Calculated properties

ScGaN2 in P4/mmm, tetragonal by DFT (LDA) → volume 10.2 Å³ per atom
WMo3Se8 in Pmm2, orthorhombic, -0.75% equibiaxial strain in (010) by GFN1-xTB (tight binding) (remark: doubtful: it relaxed to a cell whose proportions differ from the given one's by over 8%) → volume 19.5 Å³ per atom
GaBNP in P-6m2, hexagonal, -0.5% equibiaxial strain in (0001) by PBE+D3(BJ) → volume 15.3 Å³ per atom
B1 titanium(IV) carbide, under an applied pressure of 4 GPa by GFN1-xTB (tight binding) → volume 9.7 Å³ per atom; vs measured: TiC (Fm-3m) at ambient pressure: volume = 10.13 Å³/atom (diffraction)
Zn2AsBr in P3m1, trigonal by optB88-vdW → volume 26.6 Å³ per atom
Sn2NF4Br in Pmmm by DFT (LDA) → volume 20.6 Å³ per atom
CdMgGa4O8 in F-43m, cubic by GFN1-xTB (tight binding) → volume 11.6 Å³ per atom
anti-NiAs-type niobium(III) nitride by DFT (LDA) → volume 10.7 Å³ per atom; vs measured: volume = 10.55 Å³/atom (diffraction)
spinel LiV2O4, -1.5% equibiaxial strain in (001) by DFT (r2SCAN) → volume 9.8 Å³ per atom; vs measured: unstrained LiV2O4 (Fd-3m): volume = 10.00 Å³/atom (295 K, diffraction)
GeSiCSn in P3m1, trigonal, under an applied pressure of 8 GPa by DFT-PBEsol → volume 16.9 Å³ per atom
Sn3GeO8 in P2/m, monoclinic by DFT-PBE → volume 11.9 Å³ per atom
Cd3BeSe3Te in P3m1 by DFT (r2SCAN) → volume 27.3 Å³ per atom
Ga7Te10 in R32, rhombohedral, +2.4% strain applied along the [1-100] axis by DFT (r2SCAN) → volume 33.1 Å³ per atom; vs measured: unstrained Ga7Te10 (R32): volume = 31.10 Å³/atom (diffraction)
Hf2V3Ge in P6_3/mmc, hexagonal by DFT-PBE → volume 16.5 Å³ per atom
ScAlO3 in C2/m, +4.5% biaxial strain in the (001) plane by DFT-PBEsol → volume 12.0 Å³ per atom; vs measured: unstrained ScAlO3 (Pnma): volume = 9.30 Å³/atom (diffraction)
Al3B5N8 in P3m1, trigonal, under an applied pressure of 2 GPa by PBE+D3(BJ) → volume 9.3 Å³ per atom